At the r²SCAN level, FeZrP (Pnma) shows a mean linear thermal expansion at 300 K of 8.5 ppm/K, a mean linear thermal expansion from 300 to 1000 K of 9.1 ppm/K, a fully quasi harmonic thermal expansion at 300 K of 8.8 ppm/K, a mean Gruneisen parameter at 300 K of 1.51, a thermal pressure at 300 K of 3.9 MPa/K and a zero point swelling of 0.48 % of volume. At the r²SCAN level, sanbornite (barium disilicate) shows a mean linear thermal expansion at 300 K of 12.0 ppm/K, a mean linear thermal expansion from 300 to 1000 K of 13.2 ppm/K, a fully quasi harmonic thermal expansion at 300 K of 12.8 ppm/K, a mean Gruneisen parameter at 300 K of 1.11, a thermal pressure at 300 K of 2.0 MPa/K and a zero point swelling of 0.75 % of volume. In the lab, it shows a linear thermal expansion coefficient of 14.1 10⁻⁶/K. According to r2SCAN+rVV10, h-boron nitride has a mean linear thermal expansion at 300 K of 9.3 ppm/K, a mean Gruneisen parameter at 300 K of 0.52, a thermal pressure at 300 K of 0.94 MPa/K, a zero point swelling of 0.79 % of volume, a volume at 300 K of 8.96 Å³/atom and a density at 300 K of 2.30 g/cm³. Measurements on it find a linear thermal expansion coefficient of 7.5 10⁻⁶/K (hexagonal, ceramic, 300 to 1275 K, hot-pressed), a volume of 9.04 Å³/atom (diffraction) and a density of 2.255 g/cm³ (hexagonal, 293 K). According to r²SCAN, In₂PdSr (Cmcm) has a mean linear thermal expansion at 300 K of 18.0 ppm/K, a fully quasi harmonic thermal expansion at 300 K of 20.0 ppm/K, an electrons part of thermal expansion of 0.1 ppm/K, a mean Gruneisen parameter at 300 K of 1.54, a thermal pressure at 300 K of 2.5 MPa/K and a zero point swelling of 0.39 % of volume. At the r²SCAN level, Sr2TaN3 (C2/c) shows a mean linear thermal expansion at 300 K of 9.9 ppm/K, a mean linear thermal expansion from 300 to 1000 K of 10.7 ppm/K, a fully quasi harmonic thermal expansion at 300 K of 10.5 ppm/K, a mean Gruneisen parameter at 300 K of 1.14, a thermal pressure at 300 K of 2.2 MPa/K and a zero point swelling of 0.51 % of volume. At the r²SCAN level, Ni₂SrP₄ (Fddd) shows a mean linear thermal expansion at 300 K of 10.9 ppm/K, a mean linear thermal expansion from 300 to 1000 K of 12.1 ppm/K, a fully quasi harmonic thermal expansion at 300 K of 11.5 ppm/K, an electrons part of thermal expansion of 0.1 ppm/K, a mean Gruneisen parameter at 300 K of 1.58 and a thermal pressure at 300 K of 3.5 MPa/K. At the r²SCAN level, fcc calcium metal (Fm3̄m) shows a mean linear thermal expansion at 300 K of 18.8 ppm/K, a fully quasi harmonic thermal expansion at 300 K of 20.0 ppm/K, an electrons part of thermal expansion of 0.1 ppm/K, a mean Gruneisen parameter at 300 K of 1.04, a thermal pressure at 300 K of 1.0 MPa/K and a zero point swelling of 0.51 % of volume. When it is measured, the linear thermal expansion coefficient is 22.3 10⁻⁶/K (α, fcc, 273 to 673 K, average over range) and the Grüneisen parameter is 1.14 (fcc). According to r²SCAN, chalcopyrite copper gallium disulfide has a mean linear thermal expansion at 300 K of 9.4 ppm/K, a mean linear thermal expansion from 300 to 1000 K of 10.3 ppm/K, a fully quasi harmonic thermal expansion at 300 K of 9.8 ppm/K, a mean Gruneisen parameter at 300 K of 1.18, a thermal pressure at 300 K of 2.4 MPa/K and a zero point swelling of 0.59 % of volume. In the lab, it shows a linear thermal expansion coefficient of 7.7 10⁻⁶/K. According to r²SCAN, rutile-type ruthenium oxide has a mean linear thermal expansion at 300 K of 4.6 ppm/K, a mean linear thermal expansion from 300 to 1000 K of 6.0 ppm/K, a fully quasi harmonic thermal expansion at 300 K of 4.7 ppm/K, a mean Gruneisen parameter at 300 K of 1.19, a thermal pressure at 300 K of 3.5 MPa/K and a zero point swelling of 0.67 % of volume. Measurements on RuO2 (P42/mnm) find a linear thermal expansion coefficient of 3.6 10⁻⁶/K (polycrystal, 293 K). According to r²SCAN, stannite Cu2HgSnSe4 (I-42m) has a mean linear thermal expansion at 300 K of 9.7 ppm/K, a mean linear thermal expansion from 300 to 1000 K of 10.2 ppm/K, a fully quasi harmonic thermal expansion at 300 K of 10.3 ppm/K, an electrons part of thermal expansion of 0.1 ppm/K, a mean Gruneisen parameter at 300 K of 1.07 and a thermal pressure at 300 K of 1.7 MPa/K. At the r²SCAN level, scheelite SrWO4 (I41/a) shows a mean linear thermal expansion at 300 K of 11.8 ppm/K, a mean linear thermal expansion from 300 to 1000 K of 12.8 ppm/K, a fully quasi harmonic thermal expansion at 300 K of 12.5 ppm/K, a mean Gruneisen parameter at 300 K of 1.17, a thermal pressure at 300 K of 2.5 MPa/K and a zero point swelling of 0.65 % of volume. Experiment gives it a linear thermal expansion coefficient of 13.21 10⁻⁶/K (scheelite, along c, 303 K, X-ray powder diffraction). At the r²SCAN level, ordered Sn₀.₈₇₅Ge₀.₁₂₅O₂ (Immm) shows a mean linear thermal expansion at 300 K of 3.9 ppm/K, a mean linear thermal expansion from 300 to 1000 K of 5.3 ppm/K, a fully quasi harmonic thermal expansion at 300 K of 4.0 ppm/K, a mean Gruneisen parameter at 300 K of 0.91, a thermal pressure at 300 K of 2.4 MPa/K and a zero point swelling of 0.63 % of volume.